Calculated properties

formula & space group & system & theory & remark & theoretical VBM–CBM gap [eV] & lab value \\
\hline
Co$_7$GeSi & P3m1 & - & DFT (PBE) & - & 0.00 & - \\
MoWS$_4$ & P$\bar{6}$m2 & - & hybrid DFT (HSE06) & - & 1.34 & MoWS4 (alloy, P63/mmc): band gap 1.4 eV (photoluminescence at ambient conditions) \\
Li2RhAl & F-43m & - & PW91 & - & 0.00 & - \\
Fe$_2$OS & R$\bar{3}$m & on the lattice of Co2OS & DFT (PBEsol) & - & 0.00 & - \\
CoNiAl2 & Pm & -0.8% biaxial strain in the (001) plane & DFT (PBEsol) & - & 0.00 & - \\
FeO & Fm-3m & - & LDA (VWN) & - & 0.00 & - \\
Li$_2$SrSiO$_4$ & P3$_1$21 & +3.38% shear strain between [11-20] and [1-100] & HSE06@PBE & - & 6.47 & - \\
MnSnCl$_6$ & R3 & +1% biaxial strain in the (0001) plane & hybrid DFT (HSE06) & - & 3.18 & - \\
TaNb2CN2 & Immm & - & revPBE & - & 0.00 & - \\
layered hexagonal ScN & - & - & GW (G0W0 from PBE) & - & 1.44 & ScN (Fm-3m): band gap 0.9 eV \\
IrNiGeSi & Pmc2$_1$ & +3.6% uniaxial strain along [001] & MS2 & - & 0.00 & - \\
PbHg$_3$S$_4$ & R3m & - & DFT (PBE) & - & 0.28 & - \\
rutile GeO$_2$ & - & +1% biaxial strain in the (100) plane & hybrid DFT (HSE06) & - & 3.47 & unstrained GeO2 (rutile, P42/mnm): band gap 4.68 eV \\
Pb$_3$ZrTi$_2$O$_9$ & P4mm & - & PW91 & - & 1.56 & - \\
In$_3$Ga$_3$P$_4$Sb$_2$ & Cm & - & r²SCANh & - & 1.07 & - \\
Ga$_3$Al$_3$P$_5$As & Pmm2 & - & WC & - & 1.32 & - \\
CdZnTe$_2$ & P6$_3$mc & - & HSE06@PBE & - & 1.39 & - \\
CdZnGeO$_4$ & Pmc2$_1$ & at 4 GPa & WC & - & 1.14 & - \\
CSi5N8 & I-4 & -1.5% uniaxial strain along [001] & revPBE & - & 2.33 & - \\
CoNiP$_2$ & P4/mmm & - & DFT (r2SCAN) & - & 0.00 & - \\
NbRe$_3$S$_4$Te$_4$ & R3m & - & DFT (PBEsol) & - & 0.00 & - \\
WRuN & P4/nmm & +2.4% uniaxial strain along [100] & DFT (LDA) & - & 0.00 & - \\
AlB$_2$N$_3$ & P6$_3$/mmc & - & PBE0@PBE & - & 4.60 & - \\
HfZrO$_4$ & I$\bar{4}$m2 & - & hybrid DFT (HSE06) & - & 5.75 & - \\
cubic Ag$_2$O & - & -2.4% biaxial strain in the (001) plane, other dimensions held & DFT (PBEsol) & doubtful: so small a gap may close between the k-points & 0.03 & unstrained Ag2O (Pn-3m): band gap 1.34 eV (powder, UV-Vis diffuse reflectance) \\
Li2TeO4 & Cmcm & - & revPBE & - & 2.20 & - \\
Zn$_3$Ge$_3$P$_4$Cl$_4$ & Imm2 & - & DFT (PBE) & - & 0.28 & - \\
Ti$_2$PdNiSi$_4$ & Pm & at 3 GPa & DFT (PBEsol) & - & 0.00 & - \\
CdZn$_2$S$_3$ & P3m1 & - & DFT (PBE) & - & 1.39 & - \\
Li2VNbO6 & Fm-3m & - & vdW-DF & - & 0.62 & - \\
Ti2SiGeO8 & Imm2 & - & DFT (PBEsol) & - & 1.41 & - \\
BaPbZr$_2$O$_6$ & P4/mmm & - & DFT (PBE) & - & 3.23 & - \\